1. Ta2AgF12 (P-1): r²SCAN+D3(BJ) lattice constant a 5.044 Å, lattice constant b 5.468 Å, lattice constant c 8.871 Å, density 5.386 g/cm³, mean distance to the nearest neighbour 1.919 Å, mean spacing of the layers 8.598 Å [measured: a = 9.044, b = 5.596, c = 5.198 Å (diffraction, on the paper's own axes)]